Simulation summary

formula & space group & case & functional & volume [Å³ per atom] & measured \\
\hline
Ra₅Pb₂Te₄ & R3̄m & - & optB86b-vdW & 44.4 & - \\
Nb₂OTe₂ & P2₁/m & - & r²SCAN+rVV10 & 22.6 & - \\
Hf₃Te₅ & C2/m & - & r²SCAN+rVV10 & 28.9 & - \\
Sb₂Te₃ (antimony tritelluride) & Pnma & ISPIN = 1 & r²SCAN+rVV10 & 33.7 & Sb2Te3 (R-3m): volume = 31.24 Å³/atom (diffraction) \\
TiNbMn₄Sb₂ & P4/mmm & - & DFT (r2SCAN) & 17.0 & - \\
GeSe (germanium monoselenide) & P6₃mc & - & optB86b-vdW & 24.5 & GeSe (Pnma): volume = 22.57 Å³/atom (diffraction) \\
Mg2Sc2Te5 & Cm & - & r²SCAN+rVV10 & 29.2 & - \\
CrGe4 & Pmma & - & DFT (r2SCAN) & 20.8 & - \\
NiSe₄ & P1 & - & r²SCAN+rVV10 & 22.8 & - \\
Zr₂MoMn₂Fe & Cmcm & - & DFT (r2SCAN) & 16.3 & - \\
VMo & Imma & - & DFT (r2SCAN) & 14.3 & - \\
Fe₆C & P3̄m1 & - & DFT (r2SCAN) & 11.1 & - \\